DFT results

At the DFT-LDA level, wurtzite SiGe (biaxial ε∥ = +2.4%, (11-20) plane) shows an atomic volume of 22 Å3/atom. At the PBE+D3 level, Ag2SiTeO6 (R3) (biaxial ε∥ = +1.2%, (0001) plane) shows a computed minimum vertical band gap of 0.332 eV. According to PBE+D3(BJ), NbMoS2Se2 (P-6m2) (+1.5% biaxial strain in the (0001) plane) has a strain perpendicular to the (0001) plane of -0.614 %. According to DFT (PBEsol), MgGeN2 (R3m) (+1.5% biaxial strain in the (0001) plane) has a min. optical phonon freq. at Γ (imag. as negative) of 155.3 cm⁻¹. According to GFN1-xTB (tight binding), wurtzite AlP (P63mc) (-1% biaxial strain in the (0001) plane) (remark: without LO-TO splitting) has a highest-frequency Γ mode without LO–TO splitting of 385 cm⁻¹. According to PBE+D2, CsCl-type ScAg has a bulk modulus B of 82 GPa. At the GLLB-SC level, Cu4ICl3 (P-43m) (-3% biaxial strain in (111), no Poisson relaxation) shows an average electron effective mass of 0.27 m₀. According to PBE+D4, K5AgS3 (P-62m) (remark: doubtful: it includes the strain energy of another functional's geometry) has an enthalpy of formation of -0.8 eV/atom. At the optB88-vdW level, WSe2 (P6_3/mmc) (lattice parameters set to WS2 values) shows a computed minimum vertical band gap of 1.546 eV. When unstrained WSe2 (P63/mmc) is measured, the smallest direct gap is 1.62 eV (300 K, piezoreflectance). At the DFT-LDA level, YIn2N3 (P-3m1) shows an average electron effective mass of 0.15 m₀. At the DFT-LDA level, GeSi5 (I-4m2) (-2.25% biaxial strain in the (001) plane) shows a min. optical phonon freq. at Γ (imag. as negative) of 104.2 cm⁻¹. At the rVV10 level, SrCeNiO4 (I4mm) (remark: doubtful: it includes the strain energy of another functional's geometry) shows an enthalpy of formation of -2.6 eV/atom.